DFT results

Crystal	Space group	Case	Method	Remark	Result	observed
CdZnGeSe4	I-4	+1.2% strain applied along the [100] axis	DFT-PBEsol	doubtful	static dielectric constant 11.9	-
LaAlGa2O6	R-3	-	DFT-PBEsol	-	bulk modulus 152 GPa	-
RbNaZn2P2	P-3m1	-	PET-OMat-S (machine-learned potential)	-	shear modulus (Hill average) 26.80 GPa; Young's modulus (Hill average) 65.50 GPa; elastic constant C11 120.6 GPa; elastic constant C12 34.94 GPa; elastic constant C13 9.72 GPa; elastic constant C33 48.13 GPa	-
ordered Sn0.6Ge0.4S2	P-3m1	-	DSH	-	calculated band gap 1.81 eV	-
BiSBr	P21/m	-1.6% biaxial strain in the (100) plane	HSE06+D3	-	calculated smallest direct gap 2.661 eV; energy relative to the unstrained cell 2.083 meV/atom; mean in-plane stress, positive in tension -0.627 GPa	BiSBr (Pnma): smallest direct gap = 2.03 eV (film, photothermal deflection spectroscopy)
ordered Cu2ZnSnSe3.5S0.5	P1	at 3 gigapascals	DFT-r2SCAN	-	volume 21.7 Å³/atom	-
YRuZn2	I4/mmm	-	PET-OMAD-S (machine-learned potential)	-	bulk modulus 119 GPa	-
ZrNb3Pd4Ga4	Cm	-	DFT-r2SCAN	-	density 9.396 g/cm³; mean distance to the nearest neighbour 2.668 Å; lattice constant a 8.289 Å; lattice constant b 8.273 Å; lattice constant c 5.913 Å; β of the conventional cell 110.5 °	-
CaY2InS	P4/mmm	-	DFT-r2SCAN	without LO-TO splitting	highest zone-center phonon frequency 433 cm-1	-
CuAu-ordered CuAlSe2	P-4m2	+0.8% uniaxial strain along [110]	HSE06+D3	-	lattice constant a 3.892 Å; lattice constant c 5.703 Å; density 4.776 g/cm³; mean distance to the nearest neighbour 2.458 Å; shortest distance from Cu to its first shell of neighbours 2.458 Å; longest distance from Cu to its first shell of neighbours 2.770 Å	unstrained CuAlSe2 (chalcopyrite, I-42d): density = 4.7 g/cm³
B4NAs2Bi	I-4	-	DFT-PBEsol	-	bulk modulus 147 GPa	-
wurtzite Si0.5Ge0.5	P6_3mc	-	DFT-r2SCAN	-	volume 21.3 Å³/atom	-
ordered CsNa1.5Li0.5Sb0.5As0.5	Pm	-	DFT-r2SCAN	-	formation energy -0.56 eV/atom	-
ordered InP0.5As0.25Sb0.25	P3m1	-	DFT (LDA)	-	lowest optical phonon at the zone centre (negative if imaginary) 30.35 cm⁻¹	-
ordered In0.5Ga0.5S0.25Se0.75	Pm	under biaxial strain of -1% in the (001) plane	HSE06+D3(BJ)	-	calculated band gap 1.61 eV	-
Rh3Al2In	P4/mmm	-	DFT-PBEsol	-	elastic constant C33 273.0 GPa; elastic constant C44 100.6 GPa; Drude plasma energy (mean over directions) 4.968 eV; Drude plasma energy (in the basal plane) 4.779 eV; Drude plasma energy (along c) 5.325 eV; resistivity times mean free path, ρλ (mean over directions) 15.19 10⁻¹⁶ Ω m²	-
CsCuClBr	Cmcm	-	r²SCAN+D4	-	calculated band gap 2.01 eV	-
C54 TiGe2	-	under biaxial strain of -1% in the (001) plane	DFT (LDA)	-	volume 14.9 Å³/atom	unstrained TiGe2 (Fddd): volume = 15.97 Å³/atom (diffraction)
ordered Sc0.8Ga0.2N	Immm	-	OFR2	doubtful: it includes the strain energy of another functional's geometry	formation energy -1.75 eV/atom	-
NiAuCu2	R3m	-	DFT-HSE06	-	net magnetic moment 0.25 μB/atom	-
YLu3Zn2In2	P-4m2	-	PET-OMat-S (machine-learned potential)	-	formation energy -0.39 eV/atom	-
NbSiSb	P4/nmm	-	DFT-PBEsol	-	formation energy -0.52 eV/atom	-
ZnO2	Pa-3	-	DFT-HSE06	doubtful: it includes the strain energy of another functional's geometry	formation energy -0.81 eV/atom	formation enthalpy = -1.04 eV/atom
KNaHgTe2	I-4m2	-	DFT (LDA)	-	bulk modulus 24 GPa	-
ZrO2	C2/m	constrained to the SnO2 lattice	DFT-r2SCAN	-	lowest optical phonon at the zone centre (negative if imaginary) 90.95 cm⁻¹; mean electronic relative permittivity 3.992; long-wavelength refractive index (mean over directions) 1.998	unstrained ZrO2 (phase not stated): electronic permittivity = 4.8 (from refractive index squared), refractive index = 2.13
ZnGeO3	R-3c	-	DFT-r2SCAN	-	formation energy -1.54 eV/atom	-
B2Ga4As3Sb3	P3m1	-	DFT-PBEsol	-	formation energy 0.20 eV/atom	-
ordered MgZn0.5Cd0.5PtO4	Imm2	-	optB86b-vdW	-	calculated band gap 0.95 eV	-
MoPt6Zn	P4/mmm	-	DFT-PBEsol	-	bulk modulus 267 GPa	-
ordered Cd0.5Zn0.5Se	P-4m2	under biaxial strain of +1% in the (001) plane	DFT-PBEsol	-	calculated band gap 0.71 eV	unstrained Cd0.5Zn0.5Se (alloy, F-43m): band gap = 2.1 eV (experimental value quoted from Adachi's 2009 compilation)
ScAg2Si2	I4/mmm	-	DFT-HSE06	-	elastic constant C33 186.8 GPa; elastic constant C44 50.10 GPa; Poisson's ratio (Hill average) 0.312; longitudinal speed of sound in a polycrystal 5.305 km/s; transverse speed of sound in a polycrystal 2.772 km/s; elastic Debye temperature 355.9 K	-
ReAlSn	I4mm	-	DFT-PBEsol	-	volume 16.2 Å³/atom	-